Calculated properties

| Compound | Symmetry | Case | Theory | Remark | Result | measured |
|---|---|---|---|---|---|---|
| tetragonal zircon BiVO4 | I41/amd | +1.2% uniaxial strain along [110] | PBE | without LO-TO splitting | highest zone-center phonon frequency 841 cm-1 | unstrained BiVO4 (I41/amd): highest zone-centre phonon 858 cm⁻¹ (Raman) |
| tetragonal Al12AgNiRh2 | I4/mmm, No. 139 | at 8 GPa | r2SCAN | - | density of states within about 0.4 eV of the Fermi level 0.306 states/eV per atom | - |
| rhombohedral SnAl2SrO6 | R32, No. 155 | - | PW91 | - | calculated smallest direct gap 0.652 eV | - |
| hexagonal PbTaS2 | P6_3/mmc, No. 194 | - | PBEsol | doubtful | density of states within about 0.2 eV of the Fermi level 0.334 states/eV per atom | - |
| cubic BaH2 (barium hydride) | Fm-3m, No. 225 | - | PBE+D3(BJ) | doubtful: it includes the strain energy of another functional's geometry | formation energy -0.5 eV/atom | BaH2 (Pnma): formation enthalpy -40.9 kcal/mol (298 K) |
| rhombohedral GaIn3O6 | R3, No. 146 | biaxial ε∥ = +1.2%, (11-20) plane | PBEsol | - | calculated smallest direct gap 1.317 eV | - |
| Cu5Zn | P-3m1 | +2.4% biaxial strain in the (11-20) plane | PBE | - | density of states within about 0.2 eV of the Fermi level 0.293 states/eV per atom | - |
| orthorhombic LaCoO3 (lanthanum cobaltite) | Imma, No. 74 | ferromagnetic order | PBEsol | - | density of states at the Fermi level 0.832 states/eV per atom; spin polarisation near the Fermi level -75.09 %; largest spin moment on one atom 1.271 μB | - |